Computed values

## YIn2GaN4 (No. 139)
DFT-PBE results
volume: 12.8 Å³/atom

## Li2BiNbO6 (No. 83)
r2SCAN+SOC results
volume: 12.0 Å³/atom

## La2PtSiO6 (No. 148)
DFT-PBEsol results
volume: 12.0 Å³/atom

## GeSnS2Se2, sheet, +2.4% uniaxial strain along a shortest lattice vector, other dimensions held
DFT (LDA) results
hole mass (harmonic mean over directions): 0.438 m_e

## GaAlO3 (No. 8), +3% axial strain in the [001] direction
HSE06@PBE results
calculated smallest direct gap: 5.085 eV
experiment: GaAlO3 (alloy, R-3c): band gap 6.45 eV (film, XPS energy-loss onset)

## Al3P2As (No. 119)
PET-MAD-S 1.6 (machine-learned potential) results
volume: 21.3 Å³/atom

## PbGe2 (No. 187)
rSCAN results
density of states within about 0.4 eV of the Fermi level: 0.191 states/eV per atom

## Co2AlNi (No. 187)
EAM (force field) results
remark: doubtful: it relaxed to a cell whose proportions differ from the given one's by over 8%
volume: 12.2 Å³/atom

## PtInAl (No. 216)
DFT (LDA) results
lowest optical phonon at the zone centre (negative if imaginary): 171.6 cm⁻¹

## Mo4S5Se3 (No. 8), under biaxial strain of -3.6% in the (100) plane
vdW-DF2 results
hole mass (harmonic mean over directions): 1.241 m_e
energy relative to the unstrained cell: 36.66 meV/atom
mean in-plane stress, positive in tension: -7.964 GPa

## GeSi4 (No. 166), +1.5% axial strain in the [1-100] direction
Tersoff (force field) results
energy relative to the unstrained cell: 2.062 meV/atom
uniaxial stress, positive in tension: 2.140 GPa

## ReO3-type tungsten trioxide
DFT-PBEsol results
shear modulus (Hill average): 130.7 GPa
Young's modulus (Hill average): 333.3 GPa
elastic constant C11: 649.0 GPa
elastic constant C12: 45.76 GPa
elastic constant C44: 68.75 GPa

## hafnium titanate (No. 113), [100] axis strained by +1%, remaining dimensions unchanged
rev-vdW-DF2 results
hole mass (harmonic mean over directions): 2.316 m_e
energy relative to the unstrained cell: 0.934 meV/atom
uniaxial stress, positive in tension: 2.630 GPa

## CaF2-type cobalt disilicide, under biaxial strain of -1.5% in the (001) plane
DFT-PBEsol results
density: 5.114 g/cm³
mean distance to the nearest neighbour: 2.299 Å
shortest distance from Si to its first shell of neighbours: 2.299 Å
longest distance from Si to its first shell of neighbours: 2.299 Å
strain normal to the (001) plane: 1.954 %
experiment: unstrained CoSi2 (cubic, Fm-3m): density 4.95 g/cm³

## PtPd4 (No. 166), [0001] axis strained by +2%, remaining dimensions unchanged
DFT (r2SCAN) results
density of states within about 0.2 eV of the Fermi level: 1.884 states/eV per atom

## YMg3 (No. 225), P = 3 GPa
DFT (r2SCAN) results
lattice constant a: 7.152 Å
density: 2.938 g/cm³
mean distance to the nearest neighbour: 3.097 Å
mean distance from the Mg site to its 8 nearest neighbours: 3.097 Å